compound & space group & system & theory & volume per atom [Å^3/atom] & experimental value \\
\hline
Ga$_2$BN$_3$ & Imm2 & at 10 GPa & r2SCAN meta-GGA & 9.0 & - \\
Ga$_5$H$_9$ & I4mm & at 0.5 GPa & r²SCAN+D3(BJ) & 15.0 & - \\
rhombohedral Cu$_{3}$K$_{2}$RbP$_{2}$ & R$\bar{3}$m & - & DFT (PBEsol) & 22.9 & - \\
Ru$_7$Co & Fm$\bar{3}$m & -0.8% biaxial strain in the (001) plane & HSE06 hybrid DFT & 12.8 & - \\
cubic scandium oxide & Ia$\bar{3}$ & - & r2SCAN meta-GGA & 12.0 & volume 11.89 Å³/atom (296 K, diffraction) \\
C6H14O5 & C2 & at 3 GPa & rVV10 & 6.9 & C6H14O5 (C2) at ambient pressure: volume 7.92 Å³/atom (296 K, diffraction) \\
Co$_4$RhNi & P$\bar{6}$m2 & - & DFT (PBEsol) & 11.1 & - \\
CsSiN & P4/nmm & - & r²SCAN+SOC & 33.3 & - \\